Simulation summary

crystal, symmetry, case, measured, theory, remark, ω_max(Γ) [1/cm]
AgLi3Br4, #121, -, -, SevenNet-0 (machine-learned potential), without LO-TO splitting, 314
anti-ReO3 Cu3N, -, "+2.25% biaxial strain in the (001) plane, other dimensions held", "Cu3N (cubic anti-ReO3, Pm-3m): highest zone-centre phonon = 629.1 cm⁻¹ (film, FTIR reflectivity and transmissivity)", HSE, without LO-TO splitting, 666
Ni3Sn-type InSc3, -, -, -, GGA-PBEsol, without LO-TO splitting, 248
Hg3CdSTe3, #38, +0.8% biaxial strain in the (001) plane, -, r²SCAN, without LO-TO splitting, 211
TiLa2CaO6, #146, -, -, r²SCAN, doubtful; without LO-TO splitting, 695
AlGa3P2Sb2, #160, +1.2% uniaxial strain along [11-20], -, GGA-PBEsol, without LO-TO splitting, 426
V3Cu2, I4/mmm, -, -, GGA-PBEsol, without LO-TO splitting, 318
TiHfSi, #129, +0.8% uniaxial strain along [110], -, HISS, without LO-TO splitting, 376
PtPdMg2Sr2Si4, #21, +2.25% biaxial strain in the (100) plane, -, PET-OMat-S (machine-learned potential), without LO-TO splitting, 347
Ta2TiBaO8, #164, on the lattice of BaTiV2O8, -, HSE, without LO-TO splitting, 1095
NaNO2, #5, -, "NaNO2 (ferroelectric, Imm2): highest zone-centre phonon = 1320 cm⁻¹ (298 K, A1 internal mode nu1, only TO modes listed)", GGA-PBEsol, without LO-TO splitting, 1340
ordered Mg0.75Hg0.25O, #156, -, -, PET-OMAD-S (machine-learned potential), without LO-TO splitting, 632
ordered Ge0.5Si2.5N4, #216, -, -, r²SCAN, without LO-TO splitting, 989
GaTe, #166, +1.5% uniaxial strain along [11-20], unstrained GaTe (C2/m): highest zone-centre phonon = 284 cm⁻¹ (Raman scattering), DFT-LDA, without LO-TO splitting, 288
Li2MgCdBiSb, Pmm2, +1.8% shear strain between [001] and [100], -, GGA-PBEsol, without LO-TO splitting, 310
AlCuMg, #74, -, -, vdW-DF2, without LO-TO splitting, 396
NaBrF2, #194, at 16 GPa, -, HSE, without LO-TO splitting, 625
orthorhombic PbCsBr3, -, -0.8% uniaxial strain along [001], -, r²SCAN, without LO-TO splitting, 149
Fe2SrSb2, #164, on the lattice of SrMn2Sb2, -, PET-OMat-S (machine-learned potential), doubtful: it relaxed to a cell whose proportions differ from the given one's by over 8%; without LO-TO splitting, 210
ordered CdS0.6Se0.4, #119, +1% uniaxial strain along [001], -, Stillinger-Weber (force field), without LO-TO splitting, 375
CsCl-type CoSi, -, -1.5% biaxial strain in the (001) plane, "unstrained CoSi (P213): highest zone-centre phonon = 420 cm⁻¹ (single crystal, infrared reflectivity)", r²SCAN, without LO-TO splitting, 304
CuWTi, #107, -, -, optB88-vdW, without LO-TO splitting, 242
Sc2SSe2, #71, -, -, DFT-LDA, without LO-TO splitting, 304
AuBa2, #64, -, -, PET-MAD-S 1.6 (machine-learned potential), without LO-TO splitting, 95